DFT results

Calculations on Sr2SBr2 (#164) with G0W0 with spin-orbit coupling yield a theoretical band gap of 5.80 eV.
With DD-r²SCANH with spin-orbit coupling, we obtain for In3AsO7 (#20) a theoretical band gap of 3.46 eV.
Calculations on Li3TaO4 (P2/c) with HSE06 yield a theoretical band gap of 6.30 eV. In experiments on Li3TaO4 (alloy, Fm-3m), the band gap is 4.65 eV.
Calculations on Re2Rh (Cmcm) with r²SCAN+rVV10 yield a theoretical band gap of 0.00 eV.
Calculations on cubic germanium telluride (#225) with HSEsol yield a theoretical band gap of 0.33 eV. In experiments on GeTe (amorphous), the optical gap is 0.7 eV (amorphous).
With HSE06, we obtain for CoCaOS (#186) a theoretical band gap of 3.30 eV.
Calculations on Pb2HgO2I2 (C2/m) with HSE06 yield a theoretical band gap of 2.64 eV.
Calculations on MoIr7N16 (#1) with HSE06 yield a theoretical band gap of 0.25 eV.
Calculations on CrP2O7 (#4) with r²SCAN+U yield a theoretical band gap of 0.62 eV.
With r²SCANh, we obtain for Be16Ge8Si7CP32 (#82) a theoretical band gap of 1.58 eV.
Calculations on PdCd7Hg8O16 (#12) (ISPIN = 1) with HSE06 yield a theoretical band gap of 2.00 eV.
Calculations on Pt15CoSe16 (#69) with HSE06 yield a theoretical band gap of 0.85 eV.
Calculations on Zn2K4Cs2O5 (#12) with HSE06 yield a theoretical band gap of 3.14 eV.
Calculations on Ba4SbCl5 (#31) with HSE06 yield a theoretical band gap of 1.71 eV.
Calculations on chalcopyrite-type zinc germanium phosphide with DD-RSH-CAM with spin-orbit coupling yield a theoretical band gap of 1.88 eV. Experiment gives it a band gap of 2.05 eV (experimental pseudodirect gap quoted from Landolt-Börnstein).
Calculations on SnAlAgS4 (#95) with r²SCANh yield a theoretical band gap of 1.89 eV.